Simulation summary

* Ga2AlN3 [P63mc]: PBE computed band-gap energy 2.57 eV [expt.: Ga2AlN3 (alloy, P63mc): band gap 4.09 eV (film, photoluminescence peak)]
* AlCu [R-3m]: PBE average volume per atom 13.8 Å³ per atom [expt.: AlCu (C2/m): volume 14.03 Å³/atom (diffraction)]
* MgY2VO6 [P21/c]: PBE+U average volume per atom 11.5 Å³ per atom
* L12 Ag3In: PBEsol near-Fermi-level density of states (DOS, window half-width ≈ 0.2 eV) 0.290 states/eV per atom, average Fermi velocity 12.65 10⁵ m/s
* Ge2SbAlSe5 [P3m1], at 1 GPa: rev-vdW-DF2 computed lowest direct band-gap energy E_dir 0.506 eV
* La2CoIn5Ga5 [I-4m2], -1% biaxial strain in the (100) plane: r2SCAN near-Fermi-level density of states (DOS, window half-width ≈ 0.4 eV) 0.298 states/eV per atom, strain energy E_s 1.203 meV/atom, average in-plane stress (tensile positive) -0.967 GPa
* Sr2ZrRuO6 [I4/m]: MACE-MPA-0 (machine-learned potential) lowest ω_opt(Γ) (< 0 if imaginary) -44.27 cm-1
* zinc-blende Sn0.5Ge0.5: PET-OMAD-S (machine-learned potential) average volume per atom 28.5 Å³ per atom
* RbLaS2 [R-3m]: HSE06@PBE computed band-gap energy 3.55 eV [expt.: RbLaS2 (R-3m): optical gap 3.84 eV (at room temperature, from photoluminescence excitation spectra, on an Eu-doped single crystal)]
* TiNbAl6 [C2/m], -2.4% biaxial strain in the (100) plane: PET-MAD-S 1.6 (machine-learned potential) strain energy E_s 15.58 meV/atom, average in-plane stress (tensile positive) -7.034 GPa
* CoAgAl2 [P4/mmm], -2.4% (001) biaxial strain: PET-OMat-S (machine-learned potential) (remark: without LO-TO splitting) highest Γ-point phonon frequency 310 cm-1
* La2ScAlO6 [I4/m]: PBEsol computed band-gap energy 3.45 eV
* Hf3CN2 [P2/m], +3% (100) biaxial strain: PBE+SOC near-Fermi-level density of states (DOS, window half-width ≈ 0.4 eV) 0.267 states/eV per atom
* ordered W0.25Mo0.75Te2 [Imm2], under uniaxial strain of -0.5% in the [100] direction: rev-vdW-DF2 length of lattice vector a 3.517 Å, length of lattice vector b 28.16 Å, length of lattice vector c 6.129 Å, crystallographic density D_x 8.164 g/cm3, average distance from each atom to its closest neighbor 2.730 Å, shortest W–neighbor distance in the first coordination shell 2.734 Å
* ZnN4H8Br2 [C2/m], +1% (001) biaxial strain: r2SCAN (remark: doubtful) hole effective mass m_h* harmonically averaged over directions 1.388 m₀
* HfMoN2 [P-6m2], -1.5% (0001) biaxial strain: PBE lowest ω_opt(Γ) (< 0 if imaginary) 74.35 cm-1
* Ni2CuAl3 [Pm], +1.5% (100) biaxial strain: PBE near-Fermi-level density of states (DOS, window half-width ≈ 0.2 eV) 0.409 states/eV per atom
* double perovskite Sr2NiTeO6 [C2/m], with the lattice vectors of Sr2ZnTeO6: PBE magnetic moment per atom 0.20 μB/atom
* As [Pm-3m]: r2SCAN+D4 near-Fermi-level density of states (DOS, window half-width ≈ 0.2 eV) 0.391 states/eV per atom, G_H 46.05 GPa, modulus of elasticity (Hill average) 117.5 GPa, stiffness matrix element C11 190.1 GPa, stiffness matrix element C12 36.21 GPa, stiffness matrix element C44 32.23 GPa [expt.: As (R-3m): Young's modulus 75.8 GPa]
* Pb2SbVO6 [Amm2]: PBEsol average volume per atom 12.9 Å³ per atom
* Ti2V2Si3Pd [Pm], under uniaxial strain of -1% in the [001] direction: r2SCAN average volume per atom 14.5 Å³ per atom
* Ge2SiC [Pmm2], under 7.5 GPa: PBEsol maximum first-shell bond length around silicon 2.298 Å, volume strain ε_V -6.077 %
* Ba2TiSnO6 [Pmm2]: PBE computed lowest direct band-gap energy E_dir 2.173 eV
* ordered Ta0.5Nb0.5Co2 [P-3m1], +2% (0001) biaxial strain: MACE-MPA-0 (machine-learned potential) strain energy E_s 9.698 meV/atom, average in-plane stress (tensile positive) 5.977 GPa
* W4SeTe7 [Pm], +3% biaxial strain in the (001) plane: r2SCAN+D3(BJ) length of lattice vector a 6.392 Å, length of lattice vector b 3.577 Å, length of lattice vector c 13.67 Å, crystallographic density D_x 9.077 g/cm3, average distance from each atom to its closest neighbor 2.729 Å, shortest W–neighbor distance in the first coordination shell 2.655 Å
* ordered In0.5GaAl0.5O3 [Cm], under uniaxial strain of +3% in the [010] direction, other dimensions fixed: LDA (remark: doubtful: it includes the strain energy of another functional's geometry) strain energy E_s 15.64 meV/atom
* Hf4Si3Ge [P2/m]: PBE mean distance between the hafnium site and the 12 closest atoms 2.983 Å
* KInSe2 [I-42d]: PBE+D3 average volume per atom 32.2 Å³ per atom [expt.: KInSe2 (C2/c): volume 31.17 Å³/atom (diffraction)]
* Ag2Bi [R-3m]: r2SCAN computed band-gap energy 0.00 eV
* SnSiGe2O8 [P-1], +0.5% biaxial strain in the (001) plane: BLYP average volume per atom 10.4 Å³ per atom
* Cs2SeBr6 [Fm-3m]: PBE+D3(BJ) formation energy from the elements -1.22 eV per atom
* ZrHfO4 [P-4m2]: PBEsol formation energy from the elements -3.54 eV per atom